DFT results

| formula | symmetry | case | functional | remark | result | expt. |
|---|---|---|---|---|---|---|
| FeCoPdNi intermetallic | R3m | - | GGA-PBEsol | - | density of states within about 0.4 eV of the Fermi level 1.243 states/eV per atom; spin polarisation near the Fermi level -65.65 %; largest spin moment on one atom 2.725 μB | - |
| ordered RuPtGe0.5Si1.5 | Pm | - | WC | - | density of states within about 0.4 eV of the Fermi level 0.243 states/eV per atom | - |
| titanium vanadium molybdenum nitride TiVMo2N4 | P-6m2 | SL with (m, n) = (1, 1) | GGA-PBEsol | - | density of states within about 0.4 eV of the Fermi level 0.325 states/eV per atom | - |
| tin lead phosphide SnPbP2 | P2/m | SL with (m, n) = (1, 1) | revTPSS | - | density of states within about 0.4 eV of the Fermi level 0.168 states/eV per atom | - |
| Sn2CSi | P-4m2 | - | GGA-PBEsol | - | density of states within about 0.4 eV of the Fermi level 0.149 states/eV per atom | - |
| NbWSe2S2 | P-6m2 | SL with (m, n) = (4, 4) | PW91 | - | density of states within about 0.4 eV of the Fermi level 0.386 states/eV per atom | - |
| Fe2Co2N | P4/mmm | - | r²SCAN | - | density of states within about 0.4 eV of the Fermi level 0.730 states/eV per atom; spin polarisation near the Fermi level -73.75 %; largest spin moment on one atom 2.756 μB | - |
| LiAg3 | I4/mmm | - | r²SCAN | - | density of states within about 0.4 eV of the Fermi level 0.273 states/eV per atom | - |
| TiNbTa2Si8 | C222 | 1 + 1 superlattice | rev-vdW-DF2 | - | density of states within about 0.4 eV of the Fermi level 0.323 states/eV per atom | - |
| ordered Hf0.5Ti0.5GeSi | P2 | SL with (m, n) = (2, 2) | DFT-LDA | - | density of states within about 0.4 eV of the Fermi level 0.349 states/eV per atom | - |
| Mo6IrPt intermetallic | P-4m2 | SL with (m, n) = (2, 2) | GGA-PBEsol | - | density of states within about 0.4 eV of the Fermi level 1.047 states/eV per atom | - |
| TaWMo4 | Cmme | 2 + 2 superlattice | r²SCAN | - | density of states within about 0.4 eV of the Fermi level 0.511 states/eV per atom | - |
| InGaSb2 | C222 | - | rSCAN | - | density of states within about 0.4 eV of the Fermi level 0.376 states/eV per atom | - |
| Hf2CN | P-6m2 | - | r²SCAN | - | density of states within about 0.4 eV of the Fermi level 0.223 states/eV per atom | - |
| ordered TiTa0.5Nb0.5SiGe | Pmm2 | SL with (m, n) = (2, 2) | AM05 | - | density of states within about 0.4 eV of the Fermi level 0.515 states/eV per atom | - |
| ordered HfMo0.5W0.5N2 | P-6m2 | SL with (m, n) = (1, 1) | GGA-PBEsol | - | density of states within about 0.4 eV of the Fermi level 0.436 states/eV per atom | - |
| Fe2MnCoPd2Ni2 | Pmmm | SL with (m, n) = (1, 1) | GGA-PBEsol | - | density of states within about 0.4 eV of the Fermi level 0.999 states/eV per atom; spin polarisation near the Fermi level -22.77 %; largest spin moment on one atom 3.069 μB | - |
| B2 MgLi | - | - | MS2 | - | density of states within about 0.4 eV of the Fermi level 0.399 states/eV per atom | - |
| ordered Sn0.75Si0.125Ge0.125 | P-4m2 | SL with (m, n) = (3, 3) | DFT-LDA | - | density of states within about 0.4 eV of the Fermi level 0.087 states/eV per atom | - |
| EuSrAgAuAs2 | P3m1 | SL with (m, n) = (1, 1) | GGA-PBEsol | - | density of states within about 0.4 eV of the Fermi level 0.815 states/eV per atom; spin polarisation near the Fermi level 70.28 %; largest spin moment on one atom 6.570 μB | - |
| fcc Ni | - | - | GGA-PBE | - | density of states within about 0.4 eV of the Fermi level 1.578 states/eV per atom; spin polarisation near the Fermi level -65.33 %; largest spin moment on one atom 0.606 μB; Drude plasma energy (mean over directions) 6.957 eV; resistivity times mean free path, ρλ (mean over directions) 4.150 10⁻¹⁶ Ω m² | ordered moment 0.6 μB (fcc, for Ni, 0 K, neutron diffraction), plasma energy 4.88 eV (Drude fit by eye to infrared optical constants); Ni (Fm-3m): product of resistivity and mean free path 18.3 10⁻¹⁶ Ω m² (film, 295 K, by Fuchs' model, Fuchs-Sondheimer fit of resistivity against thickness) |
| Ag2CuIn intermetallic | Pmm2 | - | DFT-LDA | - | density of states within about 0.4 eV of the Fermi level 0.296 states/eV per atom | - |
| AlGaNAs | P3m1 | - | WC | - | density of states within about 0.4 eV of the Fermi level 0.110 states/eV per atom | - |
| Si6GeCSn4 | P-4m2 | SL with (m, n) = (1, 1) | SCAN | - | density of states within about 0.4 eV of the Fermi level 0.194 states/eV per atom | - |
| ordered ZrMo0.5W0.5N2 | P-6m2 | SL with (m, n) = (1, 1) | GGA-PBE | - | density of states within about 0.4 eV of the Fermi level 0.425 states/eV per atom | - |
| barium tantalum tin oxide Ba2TaSnO6 | P4/mmm | SL with (m, n) = (1, 1) | GGA-PBEsol | doubtful | density of states within about 0.4 eV of the Fermi level 0.132 states/eV per atom | - |
| fcc Rh | - | - | r²SCAN | - | density of states within about 0.4 eV of the Fermi level 1.279 states/eV per atom | - |
| AgAuYTlO4 | P3m1 | SL with (m, n) = (1, 1) | r²SCAN | doubtful | density of states within about 0.4 eV of the Fermi level 0.085 states/eV per atom | - |
| Nb2W4IrPt intermetallic | Pm | - | PW91 | - | density of states within about 0.4 eV of the Fermi level 1.016 states/eV per atom | - |
| ordered MnSTe0.5Se0.5 | Pm | SL with (m, n) = (1, 1) | r²SCAN | - | density of states within about 0.4 eV of the Fermi level 0.310 states/eV per atom; spin polarisation near the Fermi level 50.68 %; largest spin moment on one atom 3.200 μB | - |
| CaLa intermetallic | P4/mmm | SL with (m, n) = (3, 3) | GGA-PBEsol | - | density of states within about 0.4 eV of the Fermi level 1.388 states/eV per atom; Drude plasma energy (mean over directions) 3.483 eV; Drude plasma energy (in the basal plane) 3.716 eV; Drude plasma energy (along c) 2.962 eV; resistivity times mean free path, ρλ (mean over directions) 14.62 10⁻¹⁶ Ω m²; resistivity times mean free path, ρλ (in the basal plane) 13.59 10⁻¹⁶ Ω m² | - |
| titanium molybdenum selenide TiMoSe4 | P-6m2 | - | rev-vdW-DF2 | - | density of states within about 0.4 eV of the Fermi level 0.327 states/eV per atom | - |